DFT results

YAgSe2 in P2/m was studied in r²SCAN, where its formation energy equals -1.43 eV/atom.

Within PET-OMat-S+D3(BJ) (machine-learned potential), Ag2GaAlSe4 in I-4 is found to have a shear modulus (Hill average) of 12.04 GPa, a Young's modulus (Hill average) of 33.77 GPa, an elastic constant C11 of 74.16 GPa, an elastic constant C12 of 53.14 GPa, an elastic constant C13 of 51.25 GPa and an elastic constant C33 of 63.06 GPa.

Li2Bi2O2SSe in P4mm was studied in LDA, where its mean electron effective mass equals 0.27 m_e.

Within GGA-PBEsol, Mg2GeO4 (magnesium orthogermanate) in Imma (uniaxial strain ε = +2% along [001]) is found to have a volume of 10.4 Å³/atom. As measured, unstrained Mg2GeO4 (Fd-3m) has a volume of 10.01 Å³/atom (diffraction).

Within HSE06, PbCd2ZnSe4 in Pm (+1.2% isotropic strain within the (001) plane) is found to have a calculated band gap of 1.15 eV.

Ga5NP4 in Imm2 was studied in vdW-DF3-opt1, where its calculated smallest direct gap equals 0.260 eV.

PbHgSeTe in P3m1 (using the CdHgSeTe cell parameters) was studied in LDA, where its density of states within about 0.2 eV of the Fermi level equals 0.089 states/eV per atom.

Na4BaSb2 in R-3m was studied in HSE06, where its calculated smallest direct gap equals 1.372 eV.

In4AlP4As in I-4m2 was studied in r²SCAN, where its mean electron effective mass equals 0.10 m_e.

Within r²SCAN, K2CsSbO4 in I-4 is found to have a volume of 22.5 Å³/atom.

Within PET-MAD-S 1.6 (machine-learned potential), T′-lanthanum copper oxide in I4/mmm (remark: without LO-TO splitting) is found to have a highest zone-center phonon frequency of 485 cm-1. When La2CuO4 (Cmce) is measured, the highest zone-centre phonon is 684 cm⁻¹ (10 K, infrared reflectance with Kramers-Kronig analysis).

WNbCSn in P-6m2 was studied in r2SCAN+SOC, where its volume equals 15.3 Å³/atom.

InB3P3Sb in R3m was studied in HISS (remark: doubtful), where its calculated smallest direct gap equals 1.255 eV.

Within BEEF-vdW, hexagonal MnCoGe in P63/mmc is found to have a formation energy of -0.18 eV/atom.

Within optB88-vdW, In4AlAs3Sb2 in R3m (-0.75% isotropic strain within the (0001) plane) is found to have a calculated band gap of 0.00 eV.

Within HSE06, Sr3Zn3BiAs2H3 in R3 (at 7.5 GPa) is found to have a change in volume of -12.00 %.

Within GGA-PBEsol, Fe2Pt3Ni in C2/m is found to have a density of states within about 0.2 eV of the Fermi level of 0.927 states/eV per atom, a spin polarisation near the Fermi level of -48.43 % and a largest spin moment on one atom of 3.018 μB.

Within LDA, K2AlInO4 in P2/m is found to have a mean electron effective mass of 0.35 m_e.

HfPdNiCu in Pmmm was studied in GGA-PBEsol (remark: without LO-TO splitting), where its highest zone-center phonon frequency equals 231 cm-1.

K2SCl4Br2 in I4/m was studied in r²SCAN, where its mean electronic relative permittivity equals 3.831 and its long-wavelength refractive index (mean over directions) equals 1.957.

Within HSE06, Cs3AuI2 in I4/mmm is found to have an elastic Debye temperature of 86.59 K.

Al3InSi2S2 in C2 was studied in HSE06, where its calculated band gap equals 1.86 eV.

K4ZnSb2 in R-3m (-2% isotropic strain within the (10-10) plane) was studied in r²SCAN, where its volume equals 41.6 Å³/atom.

Sc2O2IBr in C2/m was studied in LDA (remark: doubtful: it includes the strain energy of another functional's geometry), where its formation energy equals -3.04 eV/atom.